Calculated properties

Formula & Space group & Theory & Result & expt. \\
\hline
delafossite AgAlO2 & R-3m & LDA & cell volume per atom 10.1 Å3/atom & AgAlO2 (P63/mmc): volume 11.09 Å³/atom (diffraction) \\
KLiNb$_{2}$O$_{6}$ & R32 & PBEsol & hole effective mass m$_{h}$* harmonically averaged over directions 2.009 m_e & - \\